DFT results

IrGa2 (Fm-3m) / N12-SX / average volume per atom 17.0 Å3/atom [observed: IrGa2 (Cmcm): volume = 15.32 Å³/atom (diffraction)]
SrZn2F6 (P-31m, no. 162) / HSE06+BSE / binding energy E_bind of the lowest momentum-direct exciton 1.750 eV / lowest dipole-allowed exciton energy 5.961 eV / n(589 nm) with excitonic effects 1.522
In4GeBi2S (I-42m, no. 121) / HISS / computed band gap E_g 0.00 eV
Ti3CoPt2Ge3 (R32, no. 155) / r2SCAN meta-GGA / average volume per atom 14.7 Å3/atom